Simulation summary

Calculations on Pb3Zn2S2Te3 [Imm2] with DFT-PBEsol yield a volume of 33.0 Å³/atom.

Calculations on VCr$_{2}$AlB$_{4}$ [No. 47] with SevenNet-l3i5 (machine-learned potential) yield a bulk modulus B$_{0}$ of 247 GPa.

Calculations on CH$_{3}$F$_{2}$NOS [No. 2] (at 0.5 GPa) with rVV10 yield a volume of 10.7 Å³/atom.

Calculations on TaCo3 [P63/mmc] with SG4 yield a volume of 11.6 Å³/atom. Experiment gives TaCo3 (Pm-3m) a volume of 12.36 Å³/atom (diffraction).

Calculations on CrNiF$_{6}$ [No. 148] (-1% biaxial strain in the (0001) plane) with r2SCAN0 yield a theoretical lowest direct bandgap of 3.853 eV, a highest spin moment of any atom of 1.832 μ_B, an energy relative to the unstrained structure of 0.339 meV/atom and a half-trace of the in-plane stress tensor (compression negative) of -0.481 GPa.

Calculations on Cr$_{3}$WTi$_{2}$C$_{6}$ [No. 12] with SevenNet-0 (machine-learned potential) yield a G$_{Hill}$ of 52.89 GPa, an aggregate Young's modulus Y (VRH) of 147.8 GPa, a Poisson's ratio (Voigt–Reuss–Hill average) of 0.398, a longitudinal sound velocity v$_{l}$ (polycrystalline) of 6.446 km s⁻¹, a polycrystalline shear wave velocity of 2.659 km s⁻¹ and a Debye temperature from elastic constants of 424.6 K.

With DFT-r2SCAN, we obtain for PtFeCo6 [Cmmm] (remark: without LO-TO splitting) a highest-frequency Γ mode without LO–TO splitting of 278 1/cm.

With r2SCAN+D3(BJ), we obtain for LuSe$_{3}$ [No. 63] a volume of 22.2 Å³/atom.

Calculations on K2Ge2F4ICl [Pm] with SCAN (remark: doubtful) yield a hole effective mass (harmonic mean over directions) of 1.584 m₀.

Calculations on SrFe$_{2}$O$_{6}$ [No. 193] with N12 (remark: not the ground state) yield a formation energy per atom of -1.42 eV per atom.

With GFN1-xTB (tight binding), we obtain for ordered Ga$_{0.625}$Al$_{0.375}$As [No. 8] a volume of 23.1 Å³/atom.

Calculations on Fe$_{9}$Al$_{2}$Pt [No. 164] with DFT-HSE06 yield a formation energy per atom of -0.18 eV per atom.